Calculated properties

1. LuCuGaO₄ in R3m, No. 160: r²SCAN formation energy -2.3 eV/atom
2. ordered Pd₃Hg₀.₅Zn₀.₅ in P4/mmm, No. 123: r²SCAN volume 15 Å³/atom
3. BaHfN₂ in P4/nmm, No. 129: QSGW theoretical band gap 3.1 eV; vs experiment: band gap 2.17 eV (polycrystal, optical absorption edge)
4. K2TiSe3 in Cmcm: HSEsol theoretical least direct gap 1.58 eV, density 3.43 g/cm³, energy above competing phases -15 meV/atom
5. LaAu₂Sn in R-3m, No. 166: r²SCAN density 11.20 g/cm³, energy above competing phases 7 meV/atom, cohesive energy 4.28 eV/atom, states at Fermi level 0.43 per eV per atom
6. calcite-type InBO3 in R-3c: HSE volume 10 Å³/atom; vs experiment: volume 10.36 Å³/atom (296 K, diffraction)
7. cubic Ti₃Sb: GGA-PBE formation energy -0.4 eV/atom
8. Ra₂LaBiO₆ in C2/m, No. 12: HSE net magnetic moment 0.0 μB/atom
9. Ti3NbAl2 in P-3m1: r²SCAN net magnetic moment 0.0 μB/atom
10. lead bismuth oxyiodide (PbBiO₂I) in P4/mmm, No. 123: r2SCAN+rVV10 density 8.65 g/cm³, energy above competing phases -46 meV/atom, cohesive energy 3.81 eV/atom
11. AcTe in Pm-3m, No. 221: GGA-PBE largest atomic moment 0.13 μB, magnetisation 0.05 T, size of the spin polarisation at Fermi level 2 %, lead of parallel spins over the best other order 9 meV per magnetic atom
12. titanium(III) sulfide (Ti₂S₃) in R-3c, No. 167: r²SCAN formation energy -1.6 eV/atom